Calculated properties

At the PET-MAD-S 1.6 (machine-learned potential) level, Hg4SSe2Te (space group P-4m2) (remark: without LO-TO splitting) shows a top zone-centre optical mode of 215 1/cm.
At the PBEsol level, Sc6SiGeC2 (space group Fm-3m) (+1.6% (001) biaxial strain) shows a minimum optical phonon frequency ω_min at the Γ point (imaginary modes negative) of 80.55 1/cm.
At the HISS+SOC level, AlAsSiSe (space group P3m1) (-1% uniaxial strain along [11-20]) shows a calculated smallest direct gap of 2.994 eV.
According to LDA, Ba3Sr3S2Se4 (space group Cm) (remark: doubtful: it includes the strain energy of another functional's geometry) has an E_f of -2.11 eV per atom.
According to r2SCAN, TiSi4C5 (space group I-4) (+1.2% (001) biaxial strain) has an atomic volume of 11.0 A^3/atom.
At the HSE06 level, Ga3Al2N4P (space group R3m) ((10-10) in-plane biaxial strain of +1%, no out-of-plane cell relaxation) shows a calculated energy band gap of 0.00 eV.
At the PBEsol level, SrAl2S2Se2 (space group Cccm) shows an atomic volume of 24.5 A^3/atom.
At the PBEsol level, MgTl2Se4 (space group P-42m) (remark: doubtful: the gap is so narrow that the bands may be inverted) shows a conduction-band effective mass of 0.05 m0.
At the r2SCAN level, NbCoIrSi2 (space group I-4m2) (remark: without LO-TO splitting) shows a top zone-centre optical mode of 581 1/cm.
At the HSE06 level, RbClF (space group I4/mmm) (remark: doubtful: two programs disagree under PBEsol) shows a unit cell dimension c of 19.11 Å.
At the PBEsol level, spinel zinc gallate (at p = 6 GPa) shows an atomic volume of 10.1 A^3/atom.
According to PBEsol, La2GaTe (space group Cmcm) has a minimum optical phonon frequency ω_min at the Γ point (imaginary modes negative) of 34.18 1/cm.
According to PET-OMat-S (machine-learned potential), Ca2Sb2O7 (space group P-1) has a compression modulus of 74 GPa. In experiments on Ca2Sb2O7 (Imma), the bulk modulus is 154.6 GPa (295 K, high-pressure X-ray diffraction to 9.23 GPa).
According to PBEsol, Ag4Si (space group Cmmm) (on the lattice of Pd4Si) has a density of states N(E) averaged over approximately EF ± 0.2 eV of 0.302 states/eV per atom, a Drude ħω_p (rms average over x, y and z) of 7.892 eV and a bulk resistivity × MFP, directional mean of 8.839 10⁻¹⁶ Ω m².
According to evGW0@r²SCAN, Nb3VFe4Sb4 (space group P-43m) has a calculated energy band gap of 0.20 eV.
According to LAK, TiAs (titanium arsenide) (space group P63/mmc) ([11-20] axis strained uniaxially by +1.5%) has a density of states N(E) averaged over approximately EF ± 0.2 eV of 0.479 states/eV per atom, an energy relative to the unstrained structure of 2.133 meV atom⁻¹ and a tension-positive uniaxial stress of 2.433 GPa.
According to r2SCAN, Sr4Sb2O (space group I4mm) ([001] axis strained uniaxially by +1%) has a minimum optical phonon frequency ω_min at the Γ point (imaginary modes negative) of 69.25 1/cm, an average high-frequency dielectric constant of 7.145 and a direction-averaged n(0) of 2.673.
According to PBEsol, TaRh2B4 (space group Immm) has a density of states N(E) averaged over approximately EF ± 0.2 eV of 0.218 states/eV per atom.
According to r2SCAN, InGa2P2Sb (space group Cm) (same cell size and shape as InGa2As2Sb) has a calculated energy band gap of 0.00 eV.
At the WC level, OsGa (space group Pm-3m) (remark: without LO-TO splitting) shows a top zone-centre optical mode of 207 1/cm.
At the SevenNet-0 (machine-learned potential) level, Nb4ZnSiC2 (space group P-6m2) (remark: without LO-TO splitting) shows a top zone-centre optical mode of 587 1/cm.
At the PBEsol level, Hg4S2SeTe (space group R3m) shows a single-crystal elastic constant C44 of 12.05 GPa, an isotropic Poisson ratio (VRH) of 0.374, a polycrystalline P-wave velocity of 2.988 km s⁻¹, a shear sound speed (polycrystalline) of 1.341 km s⁻¹ and a Debye temperature from elastic wave velocities of 147.6 K.
According to BLYP, TaW (space group Cmmm) has an atomic volume of 17.6 A^3/atom.
According to r2SCAN, FeCoB (space group Ima2) has an average bond length from Co to its 15 closest atoms of 2.474 Å.